Calculated properties

1. Mo-W-Au compound MoWAu10 (space group C2/m): HSE06 density of states within about 0.4 eV of the Fermi level 0.311 states/eV per atom, spin polarisation near the Fermi level 14.25 %, largest spin moment on one atom 3.019 μB
2. Cu2InGaSe4 (copper indium gallium selenide) (space group I-4), under uniaxial strain of +1% in the [110] direction: r2SCAN+D3(BJ)-ATM volume 23 Å³/atom
3. Hf-Cr-Mn compound Hf2Cr3Mn (space group R-3m), under uniaxial strain of +3.6% in the [11-20] direction: PET-OMat-S (machine-learned potential) volume 15 Å³/atom
4. Y2Sc2As3S (space group Cmmm): r2SCAN density of states within about 0.4 eV of the Fermi level 0.262 states/eV per atom, highest zone-centre vibration of the computed cell 307.4 cm⁻¹, energy of mixing from Sc4As3S and Y4As3S in the Cmmm structure 53.91 meV/atom
5. RuNiCuAl2 (space group I4mm): LAK (remark: doubtful: it includes the strain energy of another functional's geometry) formation energy -0.5 eV/atom
6. V-Ru-Ir compound V2Ru3Ir3 (space group P-6m2): PBEsol bulk modulus 332 GPa
7. Mg2SeTe (space group P3m1): PBEsol formation energy -1.0 eV/atom
8. Nb-Fe-Pd compound NbFe4Pd (space group F-43m): PBEsol formation energy -0.2 eV/atom
9. Heusler ScCo2Sn, ε_biax = +1.5% in the (001) plane: HSE06 (remark: doubtful; without LO-TO splitting) highest zone-center phonon 259 cm-1
10. Cs2LiInCl6 (cesium lithium indium chloride) (space group P-3m1): PBEsol volume 28 Å³/atom [observed: Cs2LiInCl6 (R-3m): volume = 28.02 Å³/atom (diffraction)]
11. Ru-Rh-Pt-Al compound RuRhPt4Al6 (space group I4/mmm): rev-vdW-DF2 density of states within about 0.4 eV of the Fermi level 0.281 states/eV per atom
12. In4GaSb5 (space group I-4): r2SCAN (remark: without LO-TO splitting) highest zone-center phonon 200 cm-1
13. TiGe2 (titanium germanide) (space group I4/mmm), lattice parameters set to WGe2 values: r2SCAN mean distance to the nearest neighbour 2.688 Å, mean distance from the Ti site to its 10 nearest neighbours 2.714 Å
14. TiSiO4 (space group Cmmm): PET-OMAD-S (machine-learned potential) (remark: without LO-TO splitting) highest zone-center phonon 840 cm-1
15. In2Au3Sb5 (indium gold antimonide) (space group R3m): HISS density of states within about 0.2 eV of the Fermi level 0.415 states/eV per atom
16. Ta-Co-Al compound Ta2Co3Al (space group Cmmm): PBEsol+DMFT largest lasting moment of a d shell in the paramagnet 0.280 μB, largest instantaneous moment of a d shell 1.437 μB, mass enhancement of the quasiparticles 1.379